CdIn2Se4 (space group P-42m) by HSE06+D3 => theoretical band gap 1.90 eV [lab value: band gap = 1.55 eV (photocurrent spectral response in a photoelectrochemical cell)]
hexagonal Al9 Ba1 Fe2 (space group P6/mmm, no. 191) by r²SCAN => theoretical band gap 0.00 eV [lab value: band gap = 0 eV (hexagonal Al9 Ba1 Fe2 type, metallic, no gap)]
monoclinic Hg3 O8 V2 (space group P2₁/c, no. 14) by HSE06 => theoretical band gap 3.96 eV
tetragonal B1 Ba2 F2 Na1 O3 (space group P-42₁m, no. 113) by r²SCAN => theoretical band gap 4.28 eV
trigonal Br5 Ca2 Ga1 Se1 (space group P3m1, no. 156) by DD-RSH-CAM with spin-orbit coupling => theoretical band gap 3.35 eV
MgIn2Se4 (space group P-1) by r2SCAN+rVV10 => theoretical band gap 1.30 eV
TaNBr (space group Pmmn) by r2SCAN+rVV10 => theoretical band gap 0.00 eV
rhombohedral Be2 O4 Si1 (space group R-3, no. 148) by r²SCAN => theoretical band gap 6.70 eV [lab value: band gap = 8.5 eV (single crystal, 300 K, estimate from VUV reflection and luminescence excitation spectra)]
tetragonal Br6 Cs2 Hg1 Sr1 (space group I4/m, no. 87) by HSE06 => theoretical band gap 3.31 eV
triclinic Cl6 Cu2 Zr1 (space group P-1, no. 2) by HSE06 => theoretical band gap 2.79 eV
tetragonal Ba1 Bi2 O9 Ta2 (space group I4/mmm, no. 139) by HSE06 => theoretical band gap 3.53 eV
hexagonal Al2 In1 N3 (space group P6₃mc, no. 186) by r2SCAN+rVV10 => theoretical band gap 1.70 eV
orthorhombic Ba2 O4 Ti1 (space group Fmm2, no. 42) by HSE06 => theoretical band gap 3.63 eV
tetragonal Ge2 Mg1 Sr2 (space group P4/mbm, no. 127) by r²SCAN => theoretical band gap 0.00 eV
rhombohedral Ba2 O6 Po1 Th1 (space group R-3, no. 148) by r²SCAN => theoretical band gap 3.40 eV
tetragonal C1 Ge2 (space group P4₂/ncm, no. 138) by HSE06 => theoretical band gap 1.92 eV
tetragonal Cs1 F5 Ti1 (space group P4/mmm, no. 123) by GGA-PBEsol => theoretical band gap 4.26 eV
cubic K2SnBr6 (space group Fm-3m) by HSE06 => theoretical band gap 2.27 eV
rhombohedral Mg1 O6 Pb2 W1 (space group R3, no. 146) by HSE06 => theoretical band gap 3.46 eV
monoclinic O9 Sr3 W2 (space group C2/c, no. 15) by DD-r2SCANH with spin-orbit coupling => theoretical band gap 5.06 eV
BaCaCl8 (space group P-1) by r2SCAN+rVV10 => theoretical band gap 2.62 eV
KCl3 (space group P21) by DD-r2SCANH => theoretical band gap 5.42 eV
NaGeP (space group P63mc) by HSE06 => theoretical band gap 1.10 eV
tetragonal Ga2 Pt1 Te4 (space group I4/m, no. 87) by r2SCAN+rVV10 => theoretical band gap 0.78 eV